Task: estimate the PBE0-1/3 result for an antimony-for-arsenic substitution in TeAsI (C2/m, monoclinic) (1 out of 12).
Answer: calculated widest gap near the Fermi level 2.208 eV and calculated gap between filled and empty levels 2.208 eV

Q: What does r2SCAN give for a neutral vacancy on the sulfur sublattice in Al₂SSe₂ (Imm2, orthorhombic) (periodic cell with 45 atoms)?
A: The calculated widest gap near the Fermi level is 2.717 eV and the calculated gap between filled and empty levels is 2.717 eV.

Q: What does vdW-DF3-opt1 give for a sheet of Mg2SeI2?
A: The calculated widest gap near the Fermi level is 2.607 eV and the calculated gap between filled and empty levels is 2.607 eV.

Task: estimate the HSE06 result for Ga₂BAs₃ (I-4m2, tetragonal).
Answer: calculated widest gap near the Fermi level 1.478 eV and calculated gap between filled and empty levels 1.478 eV

Experiment gives Cd0.4Zn0.6Te (alloy, zincblende, F-43m) an optical gap of 1.7 eV (film, direct, thermally evaporated, annealed at 400 C in Ar, UV-VIS-NIR spectroscopy).
Task: estimate the HSE06 result for ordered Cd₀.₄Zn₀.₆Te (Cm, monoclinic).
Answer: calculated widest gap near the Fermi level 1.793 eV and calculated gap between filled and empty levels 1.793 eV

In the lab, undoped Sr2SnO4 (Cmce) shows an optical gap of 4.6 eV (roughly, at an unstated temperature, by optical absorption).
Q: What does DD-r2SCANH give for a tellurium-for-tin substitution in strontium orthostannate (P4₂/ncm, tetragonal) (1 out of 4) (remark: doubtful)?
A: The calculated widest gap near the Fermi level is 3.059 eV.

Task: estimate the HSE06 result for a phosphorus-for-nitrogen substitution (next to 2 Ga, 3 Sc and 1 Y) in Y₃Sc₂GaN₆ (Cm, monoclinic) (1 out of 18).
Answer: calculated widest gap near the Fermi level 1.563 eV and calculated gap between filled and empty levels 1.563 eV

Task: estimate the rev-vdW-DF2 result for a bismuth-for-germanium substitution (6-fold site) in ordered Sn₀.₄Ge₀.₆S₀.₂Te₀.₈ (Cm, monoclinic) (1 out of 9).
Answer: calculated widest gap near the Fermi level 0.260 eV and calculated gap between filled and empty levels 0.000 eV

Measurements on SrHfO3 (cubic perovskite, Pm-3m) find a band gap of 6.1 eV.
Task: estimate the DSH result for tetragonal strontium hafnate (I4/mcm, tetragonal).
Answer: calculated widest gap near the Fermi level 6.755 eV and calculated gap between filled and empty levels 6.755 eV

Task: estimate the r2SCAN+D3(BJ)-ATM result for Al₅NAs₄ (Cm, monoclinic).
Answer: calculated widest gap near the Fermi level 1.061 eV and calculated gap between filled and empty levels 1.061 eV

Task: estimate the r2SCAN+D3(BJ)-ATM result for a neutral vacancy on the aluminum sublattice (site 1 of 3) in ordered In₀.₂₅Al₀.₇₅P₀.₂₅As₀.₇₅ (P3m1, trigonal) (periodic cell with 32 atoms) (remark: doubtful: the moment doesn't fit the electron count, so bands are partly filled on this k-mesh).
Answer: calculated widest gap near the Fermi level 1.209 eV and calculated gap between filled and empty levels 0.000 eV

Task: estimate the DD-r2SCANH result for MgIn₂GeN₄ (I-42m, tetragonal).
Answer: calculated widest gap near the Fermi level 2.300 eV and calculated gap between filled and empty levels 2.300 eV

Task: estimate the r2SCAN+D4 result for a chlorine-for-selenium substitution (site 5 of 6) in ordered Mg₀.₅Cd₀.₅Se (Cm, monoclinic) (1 out of 18).
Answer: calculated widest gap near the Fermi level 1.975 eV and calculated gap between filled and empty levels 0.000 eV

Q: What does r2SCAN0 give for a germanium-for-tin substitution in K₂CdSn (Cmcm, orthorhombic) (1 out of 8)?
A: The calculated widest gap near the Fermi level is 0.983 eV and the calculated gap between filled and empty levels is 0.983 eV.

Task: estimate the DD-r2SCANH result for a silver-for-magnesium substitution in calcium titanate-type magnesium aluminate (1 out of 10) (remark: doubtful).
Answer: calculated widest gap near the Fermi level 4.398 eV

Q: What does r2SCAN give for AgGeTaO5 (C2/c)?
A: The calculated widest gap near the Fermi level is 2.695 eV and the calculated gap between filled and empty levels is 2.695 eV.

Q: What does r2SCAN give for a neutral vacancy on the bismuth sublattice in BiAlF₆ (R-3, rhombohedral) (periodic cell with 32 atoms)?
A: The calculated widest gap near the Fermi level is 5.466 eV and the calculated gap between filled and empty levels is 0.106 eV.

Measurements on undoped Si (cubic, Fd-3m) find a band gap of 1.12 eV (298 K).
Task: estimate the r2SCAN result for substitutional molybdenum in diamond cubic silicon (1 out of 54).
Answer: calculated widest gap near the Fermi level 0.724 eV and calculated gap between filled and empty levels 0.724 eV

Experimentally, undoped YCuO2 (phase not stated) has an optical gap of 3.5 eV.
Q: What does r2SCAN+rVV10 give for a phosphorus-for-copper substitution in 3R delafossite YCuO₂ (1 out of 13)?
A: The calculated widest gap near the Fermi level is 1.140 eV and the calculated gap between filled and empty levels is 1.140 eV.

Q: What does HSE06 give for an iodine-for-chlorine substitution (next to 1 Ag) in Cs₂AgAuCl₆ (I4/mmm, tetragonal) (1 out of 24)?
A: The calculated widest gap near the Fermi level is 1.994 eV and the calculated gap between filled and empty levels is 1.372 eV.

Experimentally, undoped CdSnAs2 (chalcopyrite, I-42d) has a band gap of 0.26 eV (0 K).
Q: What does AK13 give for a tellurium-for-cadmium substitution in chalcopyrite cadmium tin arsenide (1 out of 8)?
A: The calculated widest gap near the Fermi level is 0.303 eV and the calculated gap between filled and empty levels is 0.303 eV.

Q: What does HSE06 give for Ga₅AlAsSb₅ (Pm, monoclinic)?
A: The calculated widest gap near the Fermi level is 0.550 eV and the calculated gap between filled and empty levels is 0.550 eV.

Q: What does r2SCAN give for a silver-for-calcium substitution (6-fold site) in double perovskite calcium orthotellurate (1 out of 12)?
A: The calculated widest gap near the Fermi level is 2.782 eV and the calculated gap between filled and empty levels is 0.359 eV.

In experiments on undoped BaO (Fm-3m), the band gap is 3.8 eV.
Task: estimate the HSE06 result for a calcium-for-barium substitution in NiAs-type barium oxide (P6₃/mmc, hexagonal) (1 out of 18).
Answer: calculated widest gap near the Fermi level 3.841 eV and calculated gap between filled and empty levels 3.841 eV